Computed values

Formula  Space group  System  expt.  Theory  Result
tetragonal P3Pd4Sr2  #119  -  -  r2SCAN  cell volume per atom 19 Å³/atom
monoclinic MgNa2O4Si  #7  -  -  HSE06  calculated VBM–CBM gap 5.6 eV
scheelite-type AsLuO4  -  -  -  r2SCAN  ρ_calc 7.76 g cm⁻³; E_hull (compound itself excluded from the hull) 8 meV/atom; cohesive energy 5.67 eV/atom
tetragonal AuNZr3  #140  -  -  r2SCAN+rVV10, from the Fermi surface  direction-averaged plasma frequency 2.78 eV
orthorhombic CuRbTe3Ti  #20  -  -  r2SCAN  calculated Kane energy at the minimum direct band gap 0.32 eV
rhombohedral SeTl  #166  -  -  isotropic Eliashberg theory in r2SCAN  Tc (isotropic Migdal–Eliashberg) 0.2 K
orthorhombic CuKLa2S3Te  #63  -  -  r2SCAN  E_f -1.8 eV/atom
hexagonal AgBaO9P3  #188  -  -  HSE06  calculated VBM–CBM gap 4.9 eV
Th2AuSb3  P-4m2  -  -  r2SCAN  calculated VBM–CBM gap 0.0 eV
TiMoC2  P63/mmc  -  -  PBEsol  thermal pressure coefficient at 300 K (PBEsol) 4.48 MPa/K
NiAs-type CuSn  P63/mmc  -  -  r2SCAN, from the optical spectrum  free-carrier plasma frequency ωp 8.26 eV
tetragonal K2Se4SnZn  #121  -  -  HSE06  calculated minimum vertical gap between the valence and conduction bands 2.80 eV
orthorhombic AlCuS4Zn2  #31  -  -  r2SCAN  ρ_calc 3.82 g cm⁻³; E_hull (compound itself excluded from the hull) 5 meV/atom; cohesive energy 3.75 eV/atom
cubic Ir4SrY  #216  -  -  r2SCAN  cell volume per atom 18 Å³/atom
trigonal BaCa2P2  #164  temperature: 300  -  Boltzmann equation in PET-MAD, on a structure that the potential relaxed and DFT didn't  proportion of lattice thermal conductivity due to interband phonon tunnelling at 300 K (Boltzmann transport, machine-learned interatomic potential) 2 %; 4ph share of the total scattering rate of heat-carrying phonons at 300 K (phonon BTE with an ML potential) 7 %; thermal-conductivity-weighted median phonon mean free path at 300 K from the BTE with a machine-learning interatomic potential 49.5 nm
SrPbSnI6  R3m  -  -  HSE06  calculated VBM–CBM gap 3.0 eV
monazite-type BiPO4  P21/c  -  formation enthalpy = -1173 kJ/mol (monoclinic)  PBEsol  E_f -2.0 eV/atom
NbO2(ClO2)  C2  -  -  r2SCAN  high-frequency dielectric constant 4.09
trigonal Cd3MnSe4  #156  -  -  r2SCAN+rVV10  calculated minimum vertical gap between the valence and conduction bands 1.26 eV
tetragonal perovskite BaS3Zr  -  -  -  r2SCAN+rVV10  magnetization M 0.0 μ_B/atom
triclinic CuP5Sn3Zn  #1  -  -  HSE06  calculated VBM–CBM gap 1.1 eV
cubic CuLi2Si  #216  -  -  r2SCAN  E_f -0.3 eV/atom
α-MnS  -  -  formation enthalpy = -214 kJ/mol, or -1.11 eV/atom (298 K, thermochemical tables)  HSE06  E_f -1.2 eV/atom
hexagonal CGe3Hf3Nb2  #193  -  -  r2SCAN+rVV10  magnetization M 0.0 μ_B/atom